Computed values

Calculations on trigonal LaHfNi2Ge2 [P-3m1, no. 164] (keeping the LaTiNi2Ge2 lattice) with r2SCAN yield a 300 K lattice-scattering resistivity in the basal plane of 39.62 uOhm cm, a phonon-limited resistivity along the c axis at 300 K of 45.74 uOhm cm, a λ of 0.473 and an electronic mean free path at T = 300 K of 5.333 nm. When SrCO3 (Pnma) is measured, the highest zone-centre phonon is 1546 cm⁻¹ (298 K, Raman spectroscopy). With MACE-MPA-0 (machine-learned potential), we obtain for rhombohedral SrCO3 [R3m, no. 160] (remark: without LO-TO splitting) a highest optical phonon frequency at Γ of 1387 1/cm. With PBEsol, we obtain for hexagonal ordered ScTe0.5S0.5 [P63/mmc, no. 194] a cell volume per atom of 20 Å^3/atom. With PET-MAD-S 1.6+D3(BJ) (machine-learned potential), we obtain for cubic FrAlO2 [Fd-3m, no. 227] a K0 of 113 GPa. With evGW@r2SCAN, we obtain for monoclinic CaSbO2Cl [P21/m, no. 11] a computed Eg (direct) of 6.094 eV. Experiment gives In0.5Ga0.5N (alloy, wurtzite, P63mc) a band gap of 1.75 eV (film, 295 K, optical absorption). With rSCAN, we obtain for tetragonal ordered In0.5Ga0.5N [I-42d, no. 122] (biaxially strained by +0.5% in the (001) plane) a computed Eg (direct) of 0.736 eV. Calculations on tetragonal LiTlS2 [P-4m2, no. 115] with PET-MAD-S 1.6+D3(BJ) (machine-learned potential) yield a cell volume per atom of 23 Å^3/atom. With HSE06, we obtain for orthorhombic CsBi2F7 [Cmmm, no. 65] (under 7.5 GPa) a computed energy gap of 4.9 eV.